Simulation summary

Lu2CuSe3Cl in R3m by r2SCAN+rVV10 → magnetic moment 0.00 Bohr magnetons per atom
Tl2O in R-3m, No. 166 by r2SCAN+rVV10 → density ρ 10.36 g/cm^3, decomposition energy (negative if stable) -85 meV per atom, E_coh 3.20 eV per atom; vs experiment: density = 10.36 g/cm³ (rhombohedral), cohesive energy = 2.69 eV per atom (heats of formation)
ScB2 in I4_1/amd, No. 141, spin-unpolarized by r²SCAN → density ρ 3.68 g/cm^3, E_coh 6.25 eV per atom, DOS at the Fermi level 0.297 per eV per atom; vs experiment: ScB2 (hexagonal, P6/mmm): density = 3.67 g/cm³ (theoretical density)
CsBa2Fe2F11 in I4/mmm, No. 139 by a test of r2SCAN+U's magnetic order (no splitting calculated) → average altermagnetic spin splitting (HSE06) 0.000 eV
Rb3Mo2Cl9 in P6_3/mmc, No. 194 by r2SCAN+rVV10 → volume 26.4 Å³/atom; vs experiment: volume = 27.00 Å³/atom (diffraction)
BaMn2F6 in C2/m, No. 12 by r2SCAN+U → computed lowest direct bandgap 3.81 eV
RbNa2P in Pmmn, No. 59 by r2SCAN+rVV10 → volume 29.3 Å³/atom
Lu2ZnSe4 in Fd-3m, No. 227 by HSE06+D3 → computed lowest direct bandgap 1.05 eV, density ρ 6.97 g/cm^3, decomposition energy (negative if stable) 25 meV per atom
Nb5Ni2Os11 in Cmmm, No. 65 by r²SCAN → volume 14.6 Å³/atom
La2Rh in Pnma, No. 62 by GGA-PBE → volume 28.6 Å³/atom
Y3Rh2As2 in R-3m by GGA-PBE → density ρ 6.39 g/cm^3, decomposition energy (negative if stable) 155 meV per atom, E_coh 5.34 eV per atom, DOS at the Fermi level 0.69 per eV per atom
As2TeSeS in P1, No. 1 by r2SCAN+D4 → density ρ 4.13 g/cm^3
Ba3FeSbO7 in I4mm by r2SCAN+U → density ρ 6.43 g/cm^3, decomposition energy (negative if stable) 2 meV per atom
ordered K1.5Na0.5BeF4 in P-3m1, No. 164 by GW (G0W0@r2SCAN) → computed VBM–CBM gap 12.17 eV
AgHgAsTe3 in Cc, No. 9 by r2SCAN+rVV10 → density ρ 7.25 g/cm^3, decomposition energy (negative if stable) 14 meV per atom, E_coh 2.48 eV per atom
antiperovskite Mg3AsN in Pm-3m, No. 221 by r2SCAN+rVV10 → density ρ 3.64 g/cm^3, E_coh 3.58 eV per atom